DFT results

compound; symmetry; theory; remark; result; measured
orthorhombic manganese cobalt germanide Mn₂CoGe₂; Pmma; r2SCAN; -; "FM stabilisation energy with both spin configurations on a common structure 50.2 meV per magnetic atom; change in E_AFM − EFM per 1% volume expansion -1.69 meV per magnetic atom; volume expansion with ferromagnetically aligned spins relative to antiferromagnetically aligned spins -1.05 %; FM/AFM ratio of local magnetic moment magnitudes 1.02"; -
Rh2Pt6B; P63/mmc; r2SCAN; -; volume per atom 14.1 Å³/atom; -
hexagonal iron antimonide Fe₃Sb; P6₃/mmc; PBE; -; magnetic moment 1.87 μB per atom; -
tetragonal CLaMo₂Si₂; P4/mmm; r2SCAN; -; bulk modulus B0 174 GPa; -
tetragonal U-Fe-Ni-Rh compound UFeNiRh₄; P4/mmm; PBE; -; "largest atom-resolved magnetic moment 3.03 μ_B; μ_0M_s 0.43 T; absolute DOS spin polarization at EF 42 %; energy gain of the FM state over the most stable alternative spin configuration 28 meV per magnetic atom"; -
monoclinic lithium tin oxide Li₂Sn₃O₇; C2/m; r²SCAN+rVV10; -; volume per atom 11.8 Å³/atom; -
trigonal lanthanum thorium oxide La₂Th₃O₉; P-3m1; PBE; -; volume per atom 15.4 Å³/atom; -
monoclinic tantalum vanadium carbide Ta₄VC₅; C2/m; r²SCAN+rVV10; -; formation energy from the elements -0.68 eV per atom; -
tetragonal cesium iron bromide Cs₃FeBr₅; I4/mcm; r²SCAN+U; the magnetic order is undecided; "largest atom-resolved magnetic moment 3.55 μ_B; μ_0M_s 0.13 T; energy gain of the FM state over the most stable alternative spin configuration 0.0 meV per magnetic atom"; -
orthorhombic lithium beryllium nitride LiBeN; Pnma; an optimally tuned hybrid (PBE-based); -; "calculated energy difference ΔEg between the smallest direct and fundamental band gaps using the optimally tuned (OT) hybrid 0.12 eV; tuned short-range exact-exchange mixing parameter 27.5 %; spread Ω of the Wannier function used in the optimal tuning 1.37 Å²"; -
SrCuF4; I4/mcm; PBE; -; volume per atom 14.8 Å³/atom; volume 14.16 Å³/atom (diffraction)
tetragonal Ta-Os-Cu compound Ta₅Os₂Cu; I4/mmm; PBE; -; magnetic moment 0.00 μB per atom; -
CsInF3; Fm-3m; r2SCAN; -; "volumetric mass density 4.88 g/cm^3; energy above the convex hull of competing phases 6 meV atom⁻¹; atomization energy per atom 3.87 eV per atom"; -
orthorhombic O₅SSi; I2₁2₁2₁; HSE06; -; formation energy from the elements -1.87 eV per atom; -
orthorhombic caesium tetrachlorogallate (CsGaCl₄); Ccce; PBE; -; formation energy from the elements -1.58 eV per atom; -
orthorhombic anhydrous lithium hydroxide (LiOH); Ama2; r²SCAN+rVV10; -; calculated band-gap energy 5.32 eV; -